Calculated properties

WC predicts that the (0001) surface of Ti3W4 (space group R-3m) (12.7 Å film) has a calculated band gap of 0.00 eV.
TASK gives the (001) surface of MgAgF4 (space group P21/c) (13.5 Å film) a calculated band gap of 0.00 eV.
HISS predicts that the (11-20) facet of SrHOCl (space group P63mc) (d_slab = 4.1 Å) has a calculated band gap of 6.46 eV.
In the lab, bulk Gd2O2S (P-3m1) shows an optical gap of 4.6 eV (roughly, at an unstated temperature). HSE06 predicts that the (11-20) surface of hexagonal Gd2O2S (space group P-3m1) (7.6 Å film) has a calculated band gap of 3.40 eV.
HSE12s gives Na3BaCa2Sb2Bi (space group Amm2) a calculated band gap of 1.17 eV.
rev-vdW-DF2 predicts that Ta2MoMn (space group P4/mmm) has a calculated band gap of 0.00 eV.
HSE06 gives Hf4InGaN2 (space group P-6m2) a calculated band gap of 0.00 eV.
SCAN+rVV10 predicts that the (110) facet of MgLa2Zn (space group Fm-3m) (d_slab = 13.4 Å) has a calculated band gap of 0.00 eV.
HSE06 gives the (001) facet of Nb11W (space group Immm) (d_slab = 9.8 Å) a calculated band gap of 0.00 eV.
r2SCAN+D3(BJ) gives CdAt2 (space group R-3m) a calculated band gap of 1.85 eV.
r2SCAN0 gives Al8C2S7O (space group Cm) a calculated band gap of 4.08 eV.
HSE06 gives the (001) facet of Ga2Al5N7 (space group C2/m) (d_slab = 12.8 Å) a calculated band gap of 2.95 eV.
PBEsol predicts that the (100) surface of Sc2Cu2In (space group P4/mbm) (7.1 Å film) has a calculated band gap of 0.00 eV.
PBEsol gives the (001) facet of K2IrO4 (space group C2/m) (d_slab = 11.6 Å) a calculated band gap of 0.00 eV.
HSEsol gives Zr4WZn3 (space group P4/mmm) a calculated band gap of 0.00 eV.
In experiments on bulk Co3B (Pnma), the band gap is 0 eV (a metal, no gap). HSE06 predicts that the (100) facet of Co3B (space group Pnma) (d_slab = 7.6 Å) has a calculated band gap of 0.00 eV.
r2SCAN predicts that the (101) facet of Co3PdNi2 (space group P4/mmm) (d_slab = 4.9 Å) has a calculated band gap of 0.00 eV.
HSE06 gives the (001) facet of TiRh2 (space group Pnma) (d_slab = 15.6 Å) a calculated band gap of 0.00 eV.
Experiment gives Mg0.5Zn0.5O (alloy) a band gap of 4.5 eV (film, metastable solid solution). HSE06 predicts that the (100) facet of MgZnO2 (space group P-4m2) (d_slab = 8.1 Å) has a calculated band gap of 3.55 eV.
HSE06 predicts that La4Ru4AlGa (space group C2) has a calculated band gap of 0.00 eV.
LDA gives the (110) facet of NbNiSn (space group F-43m) (d_slab = 6.3 Å) a calculated band gap of 0.00 eV.
Experiment gives bulk RhP2 (P21/c) an optical gap of 1.0 eV (powder, 298 K, approximate, diffuse reflectance). HISS predicts that the (100) facet of CoSb2-type RhP2 (d_slab = 5.3 Å) has a calculated band gap of 0.00 eV.
HSE06 gives Ir2In5 (space group C2/c) a calculated band gap of 0.00 eV.
HSE06 gives the (10-10) facet of Ta2NbP3 (space group R32) (d_slab = 4.9 Å) a calculated band gap of 0.00 eV.
HSE06@PBE predicts that Sn3S4Se2 (space group C2/m) has a calculated band gap of 1.52 eV.
optB88-vdW gives Ce6CoSn2 (space group P-62m) a calculated band gap of 0.00 eV.
HSE12 gives Pb2CuO3 (space group Immm) (remark: doubtful: the cells may be in different spin or electronic states, so their differences needn't come from the stated change) a calculated band gap of 0.00 eV.
HSE06 gives the (110) surface of Y2CuTe (space group Cmcm) (7.9 Å film) a calculated band gap of 0.00 eV.
HSE06 predicts that the (100) facet of Pd6SnTe2 (space group I4mm) (d_slab = 8.0 Å) has a calculated band gap of 0.00 eV.
HSE06 gives the (010) facet of LaCo2Zn5 (space group Immm) (d_slab = 3.6 Å) a calculated band gap of 0.00 eV.
rev-vdW-DF2 gives the (010) facet of Mg2ZnTe3 (space group Cc) (d_slab = 6.7 Å) a calculated band gap of 2.12 eV.
r2SCAN+rVV10 predicts that the (11-20) surface of GaAl3PSb3 (space group R3m) (10.6 Å film) has a calculated band gap of 0.85 eV.